First-principles data

Task: estimate the r²SCAN result for Ca3Ir4Sn4 (No. 217).
Answer: incompressibility 111 GPa

Q: What does r²SCAN give for SrPd2Zn (No. 166)?
A: The incompressibility is 58 GPa.

Q: What does r²SCAN give for G-phase Hf6Co16Ge7?
A: The incompressibility is 187 GPa.

Q: What does r²SCAN give for AgGeF5 (No. 15)?
A: The incompressibility is 38 GPa.

Q: What does r²SCAN give for TiCu4In (No. 216)?
A: The incompressibility is 136 GPa.

Task: estimate the r²SCAN result for Mg2Ni3In2 (No. 160).
Answer: incompressibility 98 GPa

Q: What does r²SCAN give for Ca2La2In2N (No. 141)?
A: The incompressibility is 54 GPa.

Task: estimate the r²SCAN+rVV10 result for Tl3Cu3Ta2S8 (C2).
Answer: incompressibility 26 GPa

Task: estimate the r²SCAN result for Y3Zn9Al2 (No. 71).
Answer: incompressibility 84 GPa

Task: estimate the r²SCAN result for ScIrSb (No. 216).
Answer: incompressibility 136 GPa

Task: estimate the r²SCAN result for CaMg2Pt2 (P4/mbm).
Answer: incompressibility 97 GPa

Task: estimate the r²SCAN result for NaCl-type gadolinium mononitride.
Answer: incompressibility 159 GPa

Task: estimate the r²SCAN result for AgZnAl2 (No. 166).
Answer: incompressibility 95 GPa

Q: What does r²SCAN give for Ag5PdF8 (No. 82)?
A: The incompressibility is 67 GPa.

Q: What does r²SCAN give for CrSiSe2F (No. 123)?
A: The incompressibility is 77 GPa.

Q: What does r²SCAN give for CsK2Sc(PO4)2 (No. 164)?
A: The incompressibility is 69 GPa.

Task: estimate the r²SCAN result for ScRuCu2 (No. 123).
Answer: incompressibility 149 GPa

Task: estimate the r²SCAN result for Ni5Zn2As (I4/mmm).
Answer: incompressibility 184 GPa

Measurements on Fe2TiO4 (spinel (low-pressure phase), Fd-3m) find a bulk modulus of 144 GPa (powder, 300 K, equation-of-state fit to XRD volumes).
Q: What does r²SCAN+U give for Fe2TiO4 (ferrous orthotitanate) (No. 15)?
A: The incompressibility is 160 GPa.

Task: estimate the r²SCAN result for Cu2MgO4 (No. 88).
Answer: incompressibility 144 GPa

Task: estimate the r²SCAN+rVV10 result for RhS2O6F2 (No. 2).
Answer: incompressibility 24 GPa

Task: estimate the r²SCAN result for parkerite-type Rh3Bi2Se2.
Answer: incompressibility 54 GPa

Q: What does r²SCAN give for Pt4Zn3In (No. 139)?
A: The incompressibility is 190 GPa.

Q: What does r²SCAN give for NiZn5 (No. 189)?
A: The incompressibility is 120 GPa.